- gallium sesquisulfide in C2: r2SCAN+rVV10 (remark: without LO-TO splitting) maximum zone-center phonon frequency (no LO-TO splitting) 420 cm⁻¹; vs measured: Ga2S3 (Cc): highest zone-centre phonon 411 cm⁻¹ (powder, infrared spectroscopy)
- IrBaKH6 in F-43m: DFT-r2SCAN (remark: without LO-TO splitting) maximum zone-center phonon frequency (no LO-TO splitting) 2022 cm⁻¹
- Hf7O10F8 in P2/m: DFT-HSE06 (remark: without LO-TO splitting) maximum zone-center phonon frequency (no LO-TO splitting) 898 cm⁻¹
- indium(III) fluoride in R-3c: DFT-r2SCAN (remark: without LO-TO splitting) maximum zone-center phonon frequency (no LO-TO splitting) 597 cm⁻¹
- KBr2ClO2 in C2: DFT-r2SCAN (remark: without LO-TO splitting) maximum zone-center phonon frequency (no LO-TO splitting) 846 cm⁻¹
- Na11Te4F3 in I4mm: DFT-r2SCAN (remark: without LO-TO splitting) maximum zone-center phonon frequency (no LO-TO splitting) 328 cm⁻¹
- Mg5Ca7Te4O24 in R3: DFT-r2SCAN (remark: without LO-TO splitting) maximum zone-center phonon frequency (no LO-TO splitting) 781 cm⁻¹
- AuLiSe in Cmcm: r2SCAN+rVV10 (remark: without LO-TO splitting) maximum zone-center phonon frequency (no LO-TO splitting) 386 cm⁻¹
- BaGeN2 in Cmce: DFT-r2SCAN (remark: without LO-TO splitting) maximum zone-center phonon frequency (no LO-TO splitting) 882 cm⁻¹
- hafnon (hafnium orthosilicate): DFT-HSE06 (remark: without LO-TO splitting) maximum zone-center phonon frequency (no LO-TO splitting) 1030 cm⁻¹; vs measured: highest zone-centre phonon 1018 cm⁻¹ (Raman spectroscopy)
- BeLi2Se2 in Ibam: r2SCAN+rVV10 (remark: without LO-TO splitting) maximum zone-center phonon frequency (no LO-TO splitting) 516 cm⁻¹
- Th2AsO5F in P-1: r2SCAN+rVV10 (remark: without LO-TO splitting) maximum zone-center phonon frequency (no LO-TO splitting) 746 cm⁻¹
- RbBr3 in P2/m: r2SCAN+rVV10 (remark: without LO-TO splitting) maximum zone-center phonon frequency (no LO-TO splitting) 212 cm⁻¹
- YPrCl6 in P-6: DFT-r2SCAN (remark: without LO-TO splitting) maximum zone-center phonon frequency (no LO-TO splitting) 265 cm⁻¹
- ZrCs2S2Cl2 in I4/mmm: DFT-r2SCAN (remark: without LO-TO splitting) maximum zone-center phonon frequency (no LO-TO splitting) 255 cm⁻¹
- BiSrO2Cl in P4/mmm: r2SCAN+rVV10 (remark: without LO-TO splitting) maximum zone-center phonon frequency (no LO-TO splitting) 522 cm⁻¹